Simulation summary

With PET-OMat-S (machine-learned potential), we obtain for SrZn2Te3 (P-3m1) a volume per atom of 28.5 Å³ per atom.
Calculations on TiNi₄Au (F4̄3m, No. 216) (pressure: 10 GPa) with OFR2 yield a volume per atom of 11.6 Å³ per atom.
With r2SCAN+rVV10, we obtain for Hf₃Ni₂Si₃Ge (Cm, No. 8) a volume per atom of 15.0 Å³ per atom.
With r²SCAN, we obtain for Pd₂CuIn₄ (C2/m, No. 12) (pressure: 1 GPa) a volume per atom of 19.8 Å³ per atom.
Calculations on C3H2F6O4S2 (P21) with HSE06+D3 yield a volume per atom of 12.7 Å³ per atom. As measured, it has a volume of 13.13 Å³/atom (294 K, diffraction).
With CHGNet 0.3.0 (machine-learned potential), we obtain for BaMn₂As₂ (I4/mmm, No. 139) a volume per atom of 21.6 Å³ per atom.
With HSE06, we obtain for KLiCd₃O₄ (Cm, No. 8) a volume per atom of 15.3 Å³ per atom.
Calculations on KNaSr2Cl6 (R3) (-2.4% biaxial strain in the (10-10) plane) with HSE06 yield a volume per atom of 30.9 Å³ per atom.
With PBEsol, we obtain for Nb4Mo3Ru (Pmmm) (+2% biaxial strain in the (001) plane) a volume per atom of 16.4 Å³ per atom.
With PBEsol, we obtain for GeSi3C3 (R3m) (at 10 GPa) a volume per atom of 11.3 Å³ per atom.
With BEEF-vdW, we obtain for Ga₅N₂PSb₂ (R3m, No. 160) (pressure: 5 GPa) a volume per atom of 19.3 Å³ per atom.
With r²SCAN, we obtain for ScAlGe (Cmcm) a volume per atom of 17.9 Å³ per atom.
With r2SCAN+rVV10, we obtain for Mo₃Se₂S₂Te₂ (Cm, No. 8) (pressure: 1.5 GPa) a volume per atom of 20.6 Å³ per atom.
With PET-OMat-S (machine-learned potential), we obtain for MgPdGa (I4mm, No. 107) a volume per atom of 16.4 Å³ per atom.
Calculations on Ag₂WBr₆ (R3̄, No. 148) with rev-vdW-DF2 yield a volume per atom of 27.0 Å³ per atom.
Calculations on ordered Cd₀.₂₅Hg₀.₇₅S₀.₅Te₀.₂₅Se₀.₂₅ (Imm2, No. 44) (ordered, space group Imm2, 100% unlike pairs) with PBEsol yield a volume per atom of 28.4 Å³ per atom.
Calculations on Fe₄IrAl₅ (P4/mmm, No. 123) (under biaxial strain of -0.8% in the (001) plane) with PET-OMat-S (machine-learned potential) yield a volume per atom of 12.2 Å³ per atom.
Calculations on URh₂Si₂ (I4/mmm, No. 139) (under biaxial strain of +3.6% in the (110) plane) with PBEsol yield a volume per atom of 16.6 Å³ per atom. In the lab, unstrained URh2Si2 (I4/mmm) shows a volume of 16.10 Å³/atom (diffraction).
With optB88-vdW, we obtain for PbZn₃Se₂Te₂ (Pmm2, No. 25) a volume per atom of 31.0 Å³ per atom.
With Stillinger-Weber (force field), we obtain for Cd₂Hg₃ZnS₆ (Cm, No. 8) (pressure: 4 GPa) a volume per atom of 22.8 Å³ per atom.
With r²SCAN, we obtain for BaSrLa₂CoTe₂O₁₂ (R3, No. 146) a volume per atom of 13.4 Å³ per atom.
With PBEsol, we obtain for CaMgIn₂Al (I4̄m2, No. 119) a volume per atom of 24.5 Å³ per atom.
With PBEsol, we obtain for La₄AgAuGa₄ (Cm, No. 8) a volume per atom of 24.2 Å³ per atom.
Calculations on ordered AlP₀.₄As₀.₂Sb₀.₄ (Cm, No. 8) with r²SCAN yield a volume per atom of 24.2 Å³ per atom.
With GFN1-xTB (tight binding), we obtain for AgI₃ (R3̄m, No. 166) (pressure: 1.5 GPa) a volume per atom of 36.2 Å³ per atom.
With r²SCAN, we obtain for Sr₂SO (Pmma, No. 51) a volume per atom of 22.1 Å³ per atom.
With r²SCAN, we obtain for PtCoGeSi (Pm, No. 6) a volume per atom of 13.9 Å³ per atom.
Calculations on ordered Sr₀.₅Ca₀.₅PbTe₂ (Imma, No. 74) (ordered, space group Imma, 62% unlike pairs) with PBEsol yield a volume per atom of 33.7 Å³ per atom.
Calculations on Cs₃SnSb₃ (Cm, No. 8) with r²SCAN yield a volume per atom of 45.5 Å³ per atom.
Calculations on FeNi₆Ge (P4/mmm, No. 123) with MACE-MPA-0 (machine-learned potential) yield a volume per atom of 11.3 Å³ per atom.
Calculations on beta-Li₃TaO₄ (pressure: 5 GPa) with PBEsol yield a volume per atom of 8.9 Å³ per atom. As measured, Li3TaO4 (C2/c) at ambient pressure has a volume of 9.39 Å³/atom (diffraction).
Calculations on B2 WMo (Pm-3m) (-1% biaxial strain in the (001) plane) with PBEsol yield a volume per atom of 15.3 Å³ per atom.